- ferroelectric LiNbO3 (space group R3c): DFT-LDA computed widest DOS gap near the Fermi level E_F 3.464 eV, computed E_LUMO − E_HOMO 3.464 eV; vs expt.: band gap = 4.2 eV (trigonal, single crystal)
- MoSSe (space group P-6m2), antimony at the molybdenum position (Sb(Mo)) (next to 6 S), 1 of 8 replaced: HSEsol computed widest DOS gap near the Fermi level E_F 0.340 eV, computed E_LUMO − E_HOMO 0.000 eV; vs expt.: MoSSe (P3m1): optical gap = 1.68 eV (film, 1 layer, photoluminescence)